Simulation summary

| Compound | Symmetry | System | Theory | Calculated band gap [eV] | observed |
|---|---|---|---|---|---|
| orthorhombic antimony(III) selenide | Pnma | +4.5% [001]/[010] shear strain | HSE06+D3 | 1.4 | unstrained Sb2Se3 (orthorhombic, Pnma): band gap 1.2 eV (0 K, approximate) |
| Cd2LaNi | Cmcm | -0.75% uniaxial strain along [010] | r2SCAN | 0.0 | - |
| mercuric selenide | P3221 | +0.8% [1-100] uniaxial strain | HSE06 | 2.1 | unstrained HgSe (F-43m): band gap 0.0 eV (zero-gap material) |
| Ti4Ni4GeSi3 | Pm | [100] axis strained by +1%, remaining dimensions unchanged | LDA | 0.0 | - |
| Ga4As3Sb | R3m | - | HSE06 | 0.4 | GaAs0.75Sb0.25 (alloy, F-43m): band gap 1.08 eV (film, 300 K, photoemission) |
| Co3PdNi2 | Amm2 | - | HSE06 | 0.0 | - |
| Rb2LiCdF6 | Fm-3m | +1% biaxial strain in the (001) plane, other dimensions held | OFR2 | 0.0 | - |
| C5H6N2O5 | P-1 | (001) in-plane biaxial strain of +2.4%, no out-of-plane cell relaxation | HSE06+D3(BJ) | 3.7 | - |
| SnMg2S3 | P3m1 | - | r2SCAN | 1.2 | - |
| Ta4Cr2C3 | P3m1 | - | r2SCAN | 0.0 | - |
| Ag2Sc2Te3Se | Pc | - | HSE06 | 2.4 | - |
| Co8Pt3 | C2/m | - | r2SCAN | 0.0 | - |
| Ti3MoCo2Si2Ge | Imm2 | - | HSE06 | 0.0 | - |
| Ti4CuNi | P4/mmm | at 2 GPa | HSE06 | 0.0 | - |
| Y3Pt2Ni3 | P-62m | - | HSE06 | 0.0 | - |
| MgZn4SSe4 | R3m | -1.5% biaxial strain in the (10-10) plane | GW (G0W0 from r2SCAN) | 2.9 | - |
| Al4P3As | R3m | on the lattice of Ga4P3As | HSE06 | 2.0 | - |
| InGa6N4As3 | R3m | - | HSE06 | 0.0 | - |
| titanium monocarbide | P63/mmc | - | BLYP | 0.0 | - |
| chalcopyrite zinc germanium arsenide | I-42d | (100) in-plane biaxial strain of +3%, no out-of-plane cell relaxation | HSE06 | 0.6 | unstrained ZnGeAs2 (I-42d): band gap 1.15 eV |
| Ni7Ga3 | C2/m | - | GAM | 0.0 | - |
| Ni7PtSn8 | P-3m1 | -0.75% uniaxial strain along [1-100] | HSE06 | 0.0 | - |
| platinum(IV) sulfide | P21/c | - | DD-RSH-CAM | 2.4 | PtS2 (P-3m1): band gap 0.95 eV |
| Ru2NiGa2 | I4mm | on the lattice of Ru2NiAl2 | LDA | 0.0 | - |
| 4H-silicon carbide | P63mc | +1.5% [1-100]/[11-20] shear strain | evGW@r2SCAN | 3.3 | unstrained SiC (4H, P63mc): band gap 3.3 eV |
| Mn2V3AlS8 | R-3m | - | HSE06 | 1.5 | - |
| Al5PSb4 | R3m | biaxial ε∥ = +1%, (0001) plane | HSE06 | 0.9 | - |
| Si2N2O | Cmc21 | - | PBEsol | 4.9 | - |
| TiV2C2 | Immm | - | r2SCAN-L | 0.0 | - |
| YTi2S4I | P4/mmm | - | LAK | 0.0 | - |
| C6H5BrN2 | P-1 | under 2 GPa pressure | HISS+SOC | 3.4 | - |
| AuLi2 | Pnma | - | MS-PBEl | 0.0 | - |